First-principles data

formula & space group & system & functional & remark & result & measured \\
\hline
K1 Lu1 O2 & P6$_3$/mmc, No. 194 & - & DFT (PBEsol) & without LO-TO splitting & top optical phonon 499 cm⁻¹ & - \\
Mo1 Nb1 W5 & Fmm2, No. 42 & under biaxial strain of +1% in the (010) plane & PET-OMat-S (machine-learned potential) & - & volume 16.6 Å³ per atom & - \\
PdF2 & Fm-3m & - & DFT (PBEsol) & - & energy of formation -0.80 eV per atom & PdF2 (P42/mnm): formation enthalpy = -495 kJ/mol (at 298 K, by solution calorimetry) \\
ZnInGaO$_4$ (IGZO) & Imma, No. 74 & - & hybrid DFT (HSE06) & - & theoretical band gap 3.35 eV & ZnInGaO4 (R-3m): band gap = 3.27 eV (powder, optical gap) \\
C6H6O4 & P21 & at 1 GPa & r2SCAN+D3(BJ)-ATM & doubtful & hole mass (harmonic mean over directions) 3.174 m_e & - \\
Fe4 Li1 P4 U1 & Cmmm, No. 65 & - & hybrid DFT (HSE06) & - & density of states within about 0.2 eV of the Fermi level 0.412 states/eV per atom & - \\
C1 Co6 Hf2 & Fm$\bar{3}$m, No. 225 & - & DFT (PBEsol) & - & largest spin moment on one atom 0.365 μB; transverse speed of sound in a polycrystal 3.083 km/s; elastic Debye temperature 457.3 K & - \\
B1 S1 Se1 & P$\bar{1}$, No. 2 & - & vdW-DF2 & - & bulk modulus 14 GPa & - \\
Mg6MnO8 & Fm-3m & -0.5% uniaxial strain along [001] & hybrid DFT (HSE06) & - & theoretical band gap 4.17 eV & - \\
Co1 In2 & Fddd, No. 70 & under 2.5 GPa & DFT (PBEsol) & - & volume 17.3 Å³ per atom & Co1 In2 (Fddd) at ambient pressure: volume = 18.46 Å³/atom (diffraction) \\
Al2 Pt1 Ru1 & P4/mmm, No. 123 & - & vdW-DF2 & - & bulk modulus 169 GPa & - \\
Ba2 Hf1 O1 S3 & Immm, No. 71 & - & SCAN0 & - & theoretical smallest direct gap 3.501 eV & - \\
Co4 Ni3 Pt1 & Pmm2, No. 25 & - & DFT (r2SCAN) & - & density of states within about 0.2 eV of the Fermi level 0.890 states/eV per atom; spin polarisation near the Fermi level -69.78 %; largest spin moment on one atom 2.047 μB & - \\
Sb6 Sc1 Y5 & C2/m, No. 12 & under biaxial strain of +0.75% in the (001) plane & DFT (PBEsol) & - & volume 28.1 Å³ per atom & - \\
Ag2 Na1 P1 S4 & I$\bar{4}$2m, No. 121 & - & PET-OMat-S (machine-learned potential) & - & elastic constant C44 17.23 GPa; Poisson's ratio (Hill average) 0.331; longitudinal speed of sound in a polycrystal 4.167 km/s; transverse speed of sound in a polycrystal 2.093 km/s; elastic Debye temperature 246.1 K & - \\
UGe2 & Cmmm & +3% biaxial strain in the (100) plane & DFT (PBEsol) & - & lattice constant a 3.945 Å; lattice constant b 14.03 Å; lattice constant c 4.302 Å; density 10.69 g/cm³; mean distance to the nearest neighbour 2.823 Å; shortest distance from U to its first shell of neighbours 2.865 Å & UGe2 (orthorhombic, Cmmm): a = 4.04, c = 4.12 Å (Cmmm setting, on the paper's own axes) \\